Calculations on Cd2Sn2S3Te (Pmmm) with DFT-LDA yield a volume of 23 Å3/atom.
Calculations on Au3CuNi2Sn2 (Amm2) (uniaxially strained by -1.2% along [100]) with DFT (PBEsol) yield a volume of 16 Å3/atom.
Calculations on CuS2 (Pnnm) (uniaxially strained by +1.5% along [100]) with revPBE yield a volume of 17 Å3/atom. When unstrained CuS2 (P21) is measured, the volume is 15.50 Å³/atom (293 K, diffraction).
With r2SCAN meta-GGA, we obtain for ZnSnN2 (Pca21) a volume of 14 Å3/atom.
With r2SCAN meta-GGA, we obtain for Au2BiAlO4 (P-3m1) a volume of 14 Å3/atom.
With DFT (PBEsol), we obtain for GeSiO4 (I-4) a volume of 15 Å3/atom.
With DFT (PBE), we obtain for NaSn2As2 (R-3m) (P = 3 GPa) a volume of 25 Å3/atom. Measurements on NaSn2As2 (R-3m) at ambient pressure find a volume of 25.55 Å³/atom (diffraction).
Calculations on ZrSiO4 (C2) with DFT (PBE) yield a volume of 24 Å3/atom. Experiment gives ZrSiO4 (I41/amd) a volume of 10.93 Å³/atom (diffraction).
Calculations on La2MnTiS6 (Fm-3m) with DFT (PBE) yield a volume of 21 Å3/atom.
Calculations on Ag2CuSn (P3m1) (at 2.5 GPa) with vdW-DF-C09 yield a volume of 17 Å3/atom.
Calculations on Ge3Si5C5Sn3 (P3m1) with rev-vdW-DF2 yield a volume of 16 Å3/atom.
With EAM (force field), we obtain for FeCo2Ni (P4/mmm) a volume of 11 Å3/atom.
With DFT (PBE), we obtain for Mg7ZnO8 (P2/m) (P = 3 GPa) a volume of 9 Å3/atom.
With DFT (PBEsol), we obtain for In6SbAs5 (P3m1) (-3% uniaxial strain along [0001]) a volume of 29 Å3/atom.
With SevenNet-l3i5+D3(BJ) (machine-learned potential), we obtain for Zr3GeO8 (I-42m) a volume of 11 Å3/atom. Experiment gives it a volume of 10.91 Å³/atom (diffraction).
With MACE-MPA-0 (machine-learned potential), we obtain for Ba2VNbO6 (P4/mmm) a volume of 14 Å3/atom.